Within DFT (PBEsol), N₂ScY [C2/m, monoclinic] (+3% equibiaxial strain in (001)) is found to have a lattice parameter a of 11.28 angstrom, a lattice parameter b of 3.404 angstrom, a cell length c of 5.670 angstrom, a ρ of 5.026 g cm⁻³, an average nearest-neighbor distance of 2.271 angstrom and a minimum first-shell distance around N of 2.227 angstrom.
In the lab, unstrained Br3Ti (P63/mcm) shows a = 6.595, c = 6.095 Å (powder). In the lab, unstrained Br3Ti (rhombohedral, R-3) shows a density of 4.24 g/cm³ (X-ray diffraction). β-Br₃Ti [P6₃/mcm, hexagonal] (+2.4% equibiaxial strain in (0001)) was studied in PBE+D3(BJ), where its lattice parameter a equals 6.710 angstrom, its cell length c equals 5.877 angstrom, its ρ equals 4.168 g cm⁻³, its average nearest-neighbor distance equals 2.563 angstrom, its minimum first-shell distance around Ti equals 2.563 angstrom and its longest Ti bond length in the first coordination shell equals 2.563 angstrom.
Within PBE+U, CaFe₄O₈Sr₃ [Pmmm, orthorhombic] is found to have a lattice parameter a of 3.419 angstrom, a lattice parameter b of 4.049 angstrom and a cell length c of 16.19 angstrom.
Pd₂SSe₃ [P2₁, monoclinic] was studied in rev-vdW-DF2, where its lattice parameter a equals 5.779 angstrom, its lattice parameter b equals 5.875 angstrom, its cell length c equals 7.373 angstrom, its ρ equals 6.394 g cm⁻³, its average nearest-neighbor distance equals 2.357 angstrom and its β (conventional cell) equals 90.42 °.